formula, symmetry, case, experiment, functional, remark, result
zinc-blende MgSe, F-43m, -1.5% equibiaxial strain in (001), -, PBEsol, -, volume 25.9 A^3/atom
NiAs-type NbS, P63/mmc, -1.5% [1-100] uniaxial strain, unstrained NbS (P63/mmc): volume 15.42 Å³/atom (diffraction), PBEsol, -, volume 15.0 A^3/atom
AuPt3La4, Pmm2, -, -, LDA, -, volume 24.3 A^3/atom
AuInSTe, R3m, -, -, HSE06, without LO-TO splitting, ω_max(Γ) 199 cm⁻¹
CrGa, Pm-3m, +0.8% uniaxial strain along [111], -, PBEsol+DMFT, -, max. long-lived d moment (PM state) 2.903 μB; highest instantaneous on-site magnetic moment of the d electrons 3.312 μB
PtAg5, C2/m, -, -, SevenNet-0 (machine-learned potential), -, VRH shear modulus G 20.60 GPa; Hill Young's modulus E_H 58.09 GPa; ν (Hill average) 0.410; polycrystalline P-wave velocity 3.409 km/s; aggregate shear-wave velocity V_S 1.334 km/s; θ_D from elastic constants 173.2 K
AlAg2NaBr6, Fm-3m, -, -, PET-MAD-S 1.6 (machine-learned potential), without LO-TO splitting, ω_max(Γ) 300 cm⁻¹
In2MgSiN4, I-42m, +1.6% equibiaxial strain in (001), -, HSE06, -, calculated min. direct gap 2.659 eV; m_h* (harmonic average over directions) 0.851 m₀; elastic strain energy 3.386 meV per atom; average in-plane stress (tensile positive) 2.760 GPa